Computed values

crystal & symmetry & case & experiment & method & result \\
\hline
eta-TiNi$_{3}$ & P6$_{3}$/mmc & - & - & rVV10 & bulk modulus 193 GPa \\
caustic potash & P2$_{1}$/c & - & a = 5.947 Å (77 K, neutron powder diffraction, on the paper's own axes) & rVV10 & lattice constant a 5.645 Å; lattice constant b 3.946 Å; lattice constant c 7.879 Å; cell angle β 110.91 degrees \\
caesium silver indium chloride double perovskite & Fm-3m & r2SCAN+rVV10 optimized structure & - & an optimally tuned hybrid with spin-orbit coupling & calculated least direct gap 3.97 eV \\
hauerite (MnS2) & Pa-3 & - & volume = 18.76 Å³/atom (diffraction) & vdW-DF-cx & volume 13.6 Å³/atom \\
NdPO4 & P21/c & - & volume = 12.14 Å³/atom (diffraction) & LAK & volume 12.5 Å³/atom \\
Na3WO4Cl & P4/nmm & - & - & r2SCAN & calculated least direct gap 5.33 eV \\
Zn2In2S5 & R3m & - & a = 3.85, c = 46.27 Å (IIIa, 300 K) & PBE+D3 & lattice constant a 3.871 Å; lattice constant c 45.413 Å \\
α-titanium & P6$_{3}$/mmc & - & C33 = 181 GPa (hcp), C44 = 46.7 GPa (single crystal, 300 K), C66 = 35.2 GPa (single crystal) & AM05 & elastic constant C33 198 GPa; elastic constant C44 42.5 GPa; elastic constant C66 48.0 GPa \\
diiron phosphide & P-62m & - & volume = 11.46 Å³/atom (diffraction) & r2SCAN & volume 10.9 Å³/atom \\
potassium tantalum oxide & Pm-3m & - & volume = 12.69 Å³/atom (298 K, diffraction) & HSE06 & volume 12.6 Å³/atom \\
filled skutterudite CeOs$_{4}$P$_{12}$ & - & - & - & LDA & elastic constant C33 375 GPa; elastic constant C44 124 GPa; elastic constant C66 124 GPa \\
tetragonal potassium azide & - & - & formation enthalpy = -1.4 kJ/mol (298 K) & B3LYP & formation energy -0.04 eV/atom \\